Calculated properties

Formula & Space group & System & measured & Theory & Remark & Result \\
\hline
gadolinium iron cobalt silicide (GdFe₂Co₄Si₂) & P4/mmm & - & - & r2SCAN & - & density 7.68 g/cm³; energy above competing phases 62 meV/atom; cohesive energy 5.06 eV/atom; states at Fermi level 0.38 per eV per atom \\
calcium nitride (Ca₃N₂) & I4/mmm & no spin & - & r2SCAN & - & volume 18.9 Å³ per atom \\
barium copper tungsten oxide (Ba₂CuWO₆) & I4/mmm & - & - & r2SCAN & - & largest atomic moment 0.71 μB \\
Cs2NaCoAs2 & C2/m & - & - & r2SCAN & - & volume 30.4 Å³ per atom \\
lithium europium copper antimonide (LiEu₂CuSb₂) & P3̄m1 & - & - & r2SCAN & - & largest atomic moment 6.89 μB; magnetisation 1.07 T; size of the spin polarisation at Fermi level 100 %; lead of parallel spins over the best other order 5 meV per magnetic atom \\
La3Cu3Sb4 & I-43d & - & - & PBE & - & calculated band gap 0.29 eV \\
Cs2Be2PtSe4 & C2/m & - & - & r2SCAN & - & density 5.68 g/cm³; cohesive energy 3.77 eV/atom \\
Fe₂GeS₄ & I4̄2m & - & - & r2SCAN & - & energy of formation -0.48 eV per atom \\
CrPO₄ & I4₁md & - & - & r2SCAN+U & - & density 4.63 g/cm³; energy above competing phases 314 meV/atom \\
cesium thallium iodide (Cs₅Tl₄I₉) & I4/mmm & - & - & PBE & - & volume 84.0 Å³ per atom \\
Au2In2Sn & P63/mmc & - & - & r2SCAN & - & energy of formation -0.23 eV per atom \\
Sr2Pb2EuCu3O8 & P4/mmm & - & - & r2SCAN & - & net moment 0.00 μB per atom \\
thallium hafnium fluoride (Tl₂HfF₆) & C2/c & - & - & an optimally tuned hybrid (PBE-based, with a spin-orbit correction) & - & calculated excess of the least direct gap over the band gap, by the optimally tuned hybrid 0.06 eV \\
chromium molybdenum oxide (CrMoO₃) & R3c & - & - & r2SCAN & - & density 6.14 g/cm³; energy above competing phases 133 meV/atom; cohesive energy 5.56 eV/atom \\
Mn₆Fe₃Si₃O₁₆ & C2 & - & - & r2SCAN & the magnetic order is undecided & largest atomic moment 4.04 μB; magnetisation 0.00 T; lead of parallel spins over the best other order -147 meV per magnetic atom \\
sodium gold carbide (NaAuC₂) & P4/mmm & - & - & r2SCAN & - & volume 18.1 Å³ per atom \\
Cs₄IO₆(IO₃)₂ & R3̄m & - & - & r2SCAN & - & calculated band gap 0.00 eV \\
IrCdIn₂ intermetallic & Cmcm & - & - & r2SCAN & - & density 10.77 g/cm³; cohesive energy 3.42 eV/atom; states at Fermi level 0.33 per eV per atom \\
barium rhenium iridium phosphide (BaRe₂Ir₄P₂) & P4/mmm & - & - & r2SCAN & - & net moment 0.03 μB per atom \\
Ba₂N₂(CN₂) & P2/c & - & - & r2SCANh & - & volume 19.5 Å³ per atom \\
hafnium tantalum niobium oxide (Hf₄TaNb₃O₁₈) & P1 & - & - & r2SCAN+rVV10 & - & volume 10.2 Å³ per atom \\
CuZn(OH)₃Cl & P2₁/m & - & - & r2SCAN+rVV10 & - & net moment 0.00 μB per atom \\
cubic EuF₂ & - & - & formation enthalpy -1188 kJ/mol (298 K, Knudsen effusion with gas dissociation energy) & r2SCAN & - & energy of formation -4.09 eV per atom \\
Cr5O12 & Pbcn & - & formation enthalpy -2935.1 kJ/mol, or -1.7894 eV/atom (298 K) & r2SCAN+U & - & energy of formation -1.84 eV per atom \\